Computed values

Crystal & Space group & Case & experimental value & Method & Remark & Result \\
\hline
orthorhombic CrTlO$_{2}$Cl$_{2}$ & Pmm2 & AFM, alternating (010) planes & - & HSE06 & - & largest atomic spin magnetic moment 2.654 Bohr magnetons \\
tetragonal barium lanthanum nitride BaLaN & P4/nmm & - & - & SCAN & doubtful: it includes the strain energy of another functional's geometry & formation energy per atom -0.92 eV per atom \\
trigonal Al$_{6}$Se$_{5}$S & P3m1 & (0001) biaxial strain, ε = +1.5% & - & EV93 & - & CBM effective mass 0.55 m_e \\
orthorhombic Fe$_{4}$Pt$_{3}$Ni intermetallic & Pmmm & - & - & GAM & - & net magnetization 1.80 Bohr magnetons per atom \\
triclinic UBa$_{2}$Na$_{2}$O$_{2}$S$_{4}$ & P$\bar{1}$ & (001) biaxial strain, ε = +4.5% & - & EV93 & - & theoretical minimum direct energy gap 1.426 eV \\
tetragonal Cu$_{2}$Sc$_{2}$Ba$_{3}$O$_{5}$S$_{2}$ & I4/mmm & +1% biaxial (110) strain at constant perpendicular cell length & - & r²SCAN & - & CBM effective mass 0.46 m_e \\
orthorhombic TiNb$_{11}$ intermetallic & Cmmm & uniaxial [100] strain of -3% & - & HSE06 & - & theoretical band gap E$_{g}$ 0.00 eV \\
Hf4RuRh & P4/mmm & - & - & r²SCAN & - & theoretical band gap E$_{g}$ 0.00 eV \\
orthorhombic lanthanum platinum aluminum germanide LaPtAlGe & Cmcm & - & - & r²SCAN & - & V/N 21.1 Å³ per atom \\
cubic cobalt nickel selenide CoNi$_{3}$Se$_{4}$ & P$\bar{4}$3m & (110) biaxial strain, ε = -1% & - & PBEsol & - & V/N 17.5 Å³ per atom \\
hexagonal Hf$_{6}$CoGa$_{2}$ intermetallic & P$\bar{6}$2m & under 4 GPa & - & r²SCAN & - & V/N 18.4 Å³ per atom \\
δ-AuSn & P63/mmc & -2% biaxial strain in the (0001) plane & unstrained AuSn (P63/mmc): volume 22.35 Å³/atom (diffraction) & PBEsol & - & V/N 21.9 Å³ per atom \\
VNbTaO6 & P42nm & no spin & - & PBEsol & - & V/N 11.0 Å³ per atom \\
tetragonal silver barium niobium oxide Ag$_{2}$BaNb$_{2}$O$_{7}$ & I4/mmm & - & - & TPSS & - & hole effective mass m$_{h}$* harmonically averaged over directions 1.550 m_e \\
AlB2N2P & P3m1 & - & - & RPA@r²SCAN & - & formation energy per atom -0.68 eV per atom \\
tetragonal lanthanum scandium oxide LaScO & P4/nmm & - & - & MACE-MPA-0 (machine-learned potential) & - & formation energy per atom -1.76 eV per atom \\